| formula | symmetry | system | observed | functional | remark | result |
|---|---|---|---|---|---|---|
| GaGe | P63mc | on the lattice of SnGe | - | rVV10 | - | calculated band-gap energy 0.0 eV |
| tetragonal calcium palladium germanide (CaPd$_{2}$Ge$_{2}$) | No. 139 | +1.5% equibiaxial strain in (001) | - | SCAN | - | density of electronic states g(E) within roughly 0.2 eV on either side of the Fermi level 0.494 states/eV per atom |
| rock-salt LaTe | No. 225 | - | bulk modulus 60.6 GPa | DFT (LDA) | - | bulk modulus 67 GPa |
| hexagonal BN | No. 187 | +1.5% equibiaxial strain in (0001) | - | vdW-DF | - | lowest zone-centre optic mode frequency (negative when imaginary) -31.54 1/cm |
| tetragonal Au$_{2}$Pb$_{3}$O$_{5}$F$_{2}$ | No. 139 | - | - | DFT-PBEsol | - | volume 15 Å³/atom |
| ZrSnS2Se2 | P-3m1 | - | - | PBE+D3(BJ) | - | theoretical density 5.050 g/cm^3; mean NN distance 2.635 angstrom; unit-cell edge length a 3.724 angstrom; lattice parameter c 11.83 angstrom; mean distance d$_{avg}$ of the 6 nearest atoms from the Sn site 2.695 angstrom |
| CsPbI3 | I4/mcm | +1.2% uniaxial strain along [100] | unstrained CsPbI3 (Pnma): volume 44.51 Å³/atom (295 K, diffraction) | DFT-PBEsol | - | volume 47 Å³/atom |
| B20 CoSi | No. 198 | - | - | MACE-MPA-0 (machine-learned potential) | - | lowest zone-centre optic mode frequency (negative when imaginary) 175.8 1/cm |
| Co7FeNi8 | Fmmm | - | - | DFT (LDA) | - | magnetic moment per atom 1.2 μB/atom |
| hexagonal Al$_{2}$TeSe | No. 187 | - | - | DFT (LDA) | - | elastic constant C$_{13}$ 11.59 GPa; elastic constant C$_{33}$ 37.40 GPa; elastic constant C$_{44}$ 8.84 GPa; ν (Hill average) 0.260 |
| triclinic zirconium titanium oxide (ZrTi$_{3}$O$_{8}$) | No. 1 | +0.5% equibiaxial strain in (001) | - | GFN1-xTB (tight binding) | doubtful: it relaxed to a cell whose proportions differ from the given one's by over 8% | volume 11 Å³/atom |
| farringtonite Mg3P2O8 | P21/c | +4.5% shear strain between [100] and [010] | - | DFT-PBE | - | mean NN distance 1.654 angstrom; minimum distance from O to its nearest neighbors 1.541 angstrom; longest center-to-vertex distance in the O coordination polyhedron 1.566 angstrom |
| In2GaAlO6 | P-6m2 | +3.6% biaxial strain in the (0001) plane | - | DFT-PBEsol | - | volume 12 Å³/atom |
| GeSiO4 | P-421m | +2.4% biaxial strain in the (001) plane | - | DFT-PBEsol | - | volume 9 Å³/atom |
| HfZr2Ti3N6 | Cm | - | - | SCAN | doubtful: it includes the strain energy of another functional's geometry | formation energy from the elements -2.0 eV/atom |
| monoclinic tantalum niobium nitride (TaNb$_{7}$N$_{8}$) | No. 10 | - | - | MACE-MPA-0 (machine-learned potential) | - | G$_{Hill}$ 77.98 GPa; VRH Young's modulus 214.5 GPa |